formula; symmetry; system; theory; remark; result; experiment
Sr2LaRuO6; R-3; +3% biaxial strain in the (11-20) plane, other dimensions held; PBE; -; "max. atomic spin moment m_s 1.587 μ_B; energy difference ΔE with respect to the unstrained lattice 19.83 meV atom⁻¹; average in-plane stress (tensile positive) 6.682 GPa"; -
VSnS4; P-3m1; -; LDA; -; max. atomic spin moment m_s 0.940 μ_B; -
Ba3MgVO6 (barium magnesium vanadium oxide); C2/c; -; r2SCAN; -; max. atomic spin moment m_s 0.960 μ_B; -
Bi3Fe2NiO9 (bismuth iron nickel oxide); C2/m; -; PBE+U; -; max. atomic spin moment m_s 4.210 μ_B; -
Ni2BaP2O8; R-3; ε_biax = +0.5% in the (10-10) plane; PBEsol; -; "max. atomic spin moment m_s 1.559 μ_B; energy difference ΔE with respect to the unstrained lattice 0.135 meV atom⁻¹; average in-plane stress (tensile positive) 0.723 GPa"; unstrained Ni2BaP2O8 (R-3): ordered moment = 2 μB (for Ni, 4.2 K, neutron diffraction)
La3Ni13C2 (lanthanum nickel carbide); P6/mmm; -; PBE; -; max. atomic spin moment m_s 0.000 μ_B; -
Rb2MnNiF6 (rubidium manganese nickel fluoride); R3m; -; r2SCAN; -; max. atomic spin moment m_s 4.590 μ_B; -
CdMnSeTe; P3m1; -; PBE; -; max. atomic spin moment m_s 4.261 μ_B; -
strontium nickel molybdate; Fm-3m; 4.5 GPa; PBE; -; max. atomic spin moment m_s 1.570 μ_B; Sr2NiMoO6 (I4/m): ordered moment = 1.88 μB (for Ni, at 20 K, by neutron diffraction, on a powder)
Li2VFeGa intermetallic; Cmce; -; PBE; -; max. atomic spin moment m_s 2.000 μ_B; -
Nb2TiVS8 (niobium titanium vanadium sulfide); Cm; ε_biax = +1% in the (001) plane; HSE06; -; max. atomic spin moment m_s 1.563 μ_B; -
manganese phosphorus trisulfide; -; atomically thin sheet; PBE; not the ground state; max. atomic spin moment m_s 4.213 μ_B; -